Computed values

[GGA-PBEsol] lithium silicide Li15Si4 [I-43d], Va_Li^0 (12-fold site), calculated in a cell of 38 atoms: mean outward relaxation of the nearest neighbours around the defect = -0.064 angstrom, maximum host-atom displacement Δr_max = 0.161 angstrom
[r²SCAN] C15 HfV2 [Fd-3m], Va_Hf^0, calculated in a cell of 24 atoms: density of states within about 0.4 eV of the Fermi energy = 1.379 states/eV per atom
[r²SCAN] selenium [Pm-3m]: V/N = 22.3 Å³ per atom [expt.: Se (P21/c): volume 30.13 Å³/atom (diffraction)]
[LDA] Y-Ag compound YAg2 [I4/mmm], (100)-oriented surface, 9.1 Å thick film: density of states within about 0.2 eV of the Fermi energy = 0.579 states/eV per atom
[HSE] chalcopyrite CuGaSe2 [I-42d], (110) surface, 5.9 Å film: ionization energy = 6.00 eV
[PET-OMat-S (machine-learned potential)] Ta-W-Mo compound TaWMo3 [Cm]: V/N = 16.3 Å³ per atom
[GGA-PBEsol] SnGe4Se2Te3 [Cm]: E_form = -0.18 eV/atom
[PBE0@PBE] SnGeS4 [P2/m], 2D sheet, 3L: calculated E_g (direct) = 2.517 eV
[GGA-PBEsol] TiSiC2 [P3m1] (remark: doubtful): effective mass of electrons = 0.25 m₀
[LDA] La2O3 [C2/m], N substituting for O (4-fold site), under -2.4% of biaxial strain in the (10-10) plane, 1 in 24: a = 6.936 angstrom, lattice constant b = 3.792 angstrom, c = 5.804 angstrom, mean distance between the dopant and its 4 nearest neighbours = 2.388 angstrom, atomic volume change ΔΩ/Ω_0 = 0.274 %
[GGA-PBEsol] Al4HfZrC5 [R3m], neutral Al vacancy (site 4 of 4), 33-atom cell (remark: doubtful): density of states within about 0.4 eV of the Fermi energy = 0.287 states/eV per atom
[r²SCAN] Li3SbTe4 [P-43m], Te_Sb^0, calculated in a cell of 32 atoms: calculated max. energy gap near E_F = 0.480 eV, calculated energy of the lowest unoccupied state relative to the highest occupied state = 0.314 eV
[GGA-PBEsol] TiSiGe(001) slab [P2/c], 6.0 Å thick film: density of states within about 0.2 eV of the Fermi energy = 0.704 states/eV per atom
[HSE] 3C-silicon carbide [F-43m], Sb_Si, on 1 of 16 sublattice sites (remark: doubtful): total magnetic moment per cell = 0.250 Bohr magnetons, largest on-site spin moment = 0.017 Bohr magnetons
[PBEsol+SOC] MoGeSi(110) slab [I4mm], 7.0 Å thick film: calculated VBM–CBM gap = 0.00 eV
[PET-OMat-S (machine-learned potential)] zinc cadmium tungsten nitride Zn5CdW2N8 [P1]: VRH shear modulus G = 55.38 GPa, VRH-averaged elastic modulus E = 145.6 GPa, maximum phonon frequency at Γ (simulation cell) = 853.4 cm⁻¹, mixing energy relative to Zn3WN4 and Cd3WN4 in the Pmn21 structure = 12.06 meV atom⁻¹, Poisson's ratio ν_H in the Hill approximation = 0.315, longitudinal wave velocity of the polycrystalline aggregate = 5.301 km s⁻¹